First-principles data

With r2SCAN, we obtain for the (211) surface of TaNiAl (Amm2) a surface energy of 2.57 J/m2. Calculations on In2Ba2Se5 (Pbca, orthorhombic) with r2SCAN+rVV10 yield a volume of 30.7 Å³/atom. In experiments on it, the volume is 30.57 Å³/atom (diffraction). Calculations on tetragonal YLF with Boltzmann equation in r2SCAN yield a share of the lattice thermal conductivity that is tunnelling between modes at 300 K by the Boltzmann equation in r2SCAN of 8.63 %, a ratio of the best direction's lattice thermal conductivity to the worst's at 300 K by the Boltzmann equation in r2SCAN of 1.31, a lattice thermal conductivity in its worst direction at 300 K by the Boltzmann equation in r2SCAN of 5.18 W/(m K), a mean width of the phonons, as a share of their frequency, at 300 K by the Boltzmann equation in r2SCAN of 2.08 %, a mean lattice thermal conductivity at 300 K by the Boltzmann equation in r2SCAN of 5.72 W/(m K) and a mean lattice thermal conductivity in r2SCAN at 300 K in grains of 20 nm of 2.78 W/(m K). In the lab, it shows a thermal conductivity of 6 W/(m K) (single crystal). With r2SCAN, we obtain for the (112) surface of BiAsO4 (I41/a) a surface energy of 0.71 J/m2. With HSE06, we obtain for AcCuOS (P4/nmm) a computed band gap of 2.82 eV. Calculations on Zr2Ba3O7 (I4/mmm, tetragonal) with r2SCAN yield a lattice thermal conductivity in its best direction at 300 K by the Boltzmann equation in r2SCAN of 3.71 W/(m K). Calculations on In5Se5Br (Pmn2_1, orthorhombic) with r2SCAN yield a lattice thermal conductivity in its best direction at 300 K by the Boltzmann equation in r2SCAN of 0.63 W/(m K). Calculations on Bi2LaCs3O6 (P-3m1, trigonal) with r2SCAN+rVV10 yield a bulk modulus of 37 GPa. Calculations on Zn3Co (I4/mmm, tetragonal) with r2SCAN yield a largest atomic moment of 1.29 μB, a magnetisation of 0.24 T, a size of the spin polarisation at Fermi level of 49 % and a lead of parallel spins over the best other order of 9 meV per magnetic atom. With r2SCANh, we obtain for Mo3RaO10 (P2_1/c, monoclinic) a computed band gap of 3.69 eV. Calculations on Nb3InO9 (P2_1, monoclinic) with PBEsol yield a shear modulus of 37 GPa and a Young's modulus of 99 GPa. With r2SCAN, we obtain for the PrLi3S3(0001) surface (R-3, rhombohedral) (remark: 4f levels left out) an ionization energy of 5.02 eV. With r2SCAN+rVV10, we obtain for the Sc2SiSe(100) surface (I4_1/amd, tetragonal) a work function of 4.18 eV. Calculations on Ba3GaN3 (P63/m) with strained cells' stresses (r2SCAN) yield a longitudinal modulus, as AMSET was given it of 74 GPa. With AMSET without the carriers' screening of phonons (r2SCAN's bands fitted to HSE06's, with spin-orbit coupling), we obtain for ordered AlSb0.5P0.5 (I-42d, tetragonal) a share of polar phonons in the pure crystal's scattering of holes at 900 K of 83 %, a ratio of the best axis's peak power factor with holes at 900 K by AMSET to the worst axis's at that doping of 1.3, a peak power factor with holes at 900 K by AMSET along the best axis of 46.1 μW/(cm K²), a conductivity with 10¹⁹ holes per cm³ at 900 K by AMSET of 33 S/cm and a mobility with 10¹⁹ holes per cm³ at 900 K by AMSET of 20 cm²/(V s). With r2SCAN+rVV10, we obtain for TaTiCaNaO6 (Pc, monoclinic) a shear modulus of 100 GPa and a Young's modulus of 251 GPa.